DFT results

According to GGA-PBEsol, Pd7In intermetallic [I4/mmm, #139] (+1% uniaxial strain along [100]) (remark: without LO-TO splitting) has a top optical phonon of 218 cm-1.
At the MACE-MPA-0 (machine-learned potential) level, the zinc indium tin nitride ZnIn2SnN4 [I-4, #82] (remark: without LO-TO splitting) shows a top optical phonon of 584 cm-1.
According to HSE06, LaIr2B2N [I4/mmm, #139] (remark: without LO-TO splitting) has a top optical phonon of 1097 cm-1.
Experimentally, unstrained MgGeO3 (R-3) has a highest zone-centre phonon of 719 cm⁻¹ (powder, 293 K, Raman spectroscopy). According to r2SCAN+D3(BJ), MgGeO3 [P21/m, #11] (+2.4% biaxial strain in the (001) plane) (remark: without LO-TO splitting) has a top optical phonon of 846 cm-1.
According to GGA-PBEsol, the calcium lead sulfide Ca3PbS4 [P4/mmm, #123] (at 4 GPa) (remark: without LO-TO splitting) has a top optical phonon of 290 cm-1.
At the r²SCAN level, Nb6C2ON3 [Cm, #8] (remark: without LO-TO splitting) shows a top optical phonon of 717 cm-1.
At the GGA-PBEsol level, Ir5Ni [P4/mmm] (-2% biaxial strain in the (110) plane) (remark: without LO-TO splitting) shows a top optical phonon of 277 cm-1.
At the r²SCAN level, SrCaO4 [C2] (+1.5% biaxial strain in the (001) plane) (remark: without LO-TO splitting) shows a top optical phonon of 875 cm-1.
According to SevenNet-l3i5+D3(BJ) (machine-learned potential), As2Se3 [P-3m1, #164] (remark: without LO-TO splitting) has a top optical phonon of 270 cm-1.
At the PET-OMat-S (machine-learned potential) level, In3Se2S2 [C2/m] (-1.5% biaxial strain in the (001) plane) (remark: without LO-TO splitting) shows a top optical phonon of 217 cm-1.
At the MACE-MPA-0 (machine-learned potential) level, the calcium gold selenide CaAu2Se2 [P-3m1, #164] (remark: without LO-TO splitting) shows a top optical phonon of 142 cm-1.
At the LDA level, YNiB2 [Amm2] (at 6 GPa) (remark: without LO-TO splitting) shows a top optical phonon of 1059 cm-1.
According to GGA-PBEsol, Zn2Al intermetallic [C2/m, #12] (remark: without LO-TO splitting) has a top optical phonon of 278 cm-1.
At the PET-OMAD-S (machine-learned potential) level, Ru7Pt intermetallic [P-6m2, #187] (remark: without LO-TO splitting) shows a top optical phonon of 262 cm-1.
According to r²SCAN, Ti2Tl intermetallic [I4/mmm, #139] (remark: without LO-TO splitting) has a top optical phonon of 272 cm-1.
According to rigid-ion Morse (force field), MgSi2O5 [Cmcm, #63] (remark: doubtful: it relaxed to a cell whose proportions differ from the given one's by over 8%; without LO-TO splitting) has a top optical phonon of 924 cm-1.
At the PET-OMat-S (machine-learned potential) level, Mg2Rh3In intermetallic [Cmmm, #65] (remark: without LO-TO splitting) shows a top optical phonon of 293 cm-1.
At the GGA-PBEsol level, MnFe2Zn4 intermetallic [R-3m, #166] (remark: without LO-TO splitting) shows a top optical phonon of 255 cm-1.
At the r²SCAN level, K4SSe [R-3m, #166] (remark: without LO-TO splitting) shows a top optical phonon of 179 cm-1.
According to PET-OMat-S (machine-learned potential), the strontium magnesium copper silicide SrMgCuSi2 [I-4m2, #119] (remark: without LO-TO splitting) has a top optical phonon of 379 cm-1.
According to GGA-PBEsol, the silver aluminum telluride AgAlTe2 [P-4m2, #115] (remark: without LO-TO splitting) has a top optical phonon of 336 cm-1.
According to GGA-PBEsol, Ta2AsP [Pmc21] (remark: without LO-TO splitting) has a top optical phonon of 381 cm-1.
Experiment gives unstrained InNbO4 (P2/c) a highest zone-centre phonon of 817 cm⁻¹ (powder, Raman spectroscopy). At the r²SCAN level, wolframite InNbO4 (+3% shear strain between [100] and [010]) (remark: without LO-TO splitting) shows a top optical phonon of 809 cm-1.
At the PET-OMat-S (machine-learned potential) level, the gold carbide Au2C [P63/mmc, #194] (on the lattice of Au2B) (remark: without LO-TO splitting) shows a top optical phonon of 244 cm-1.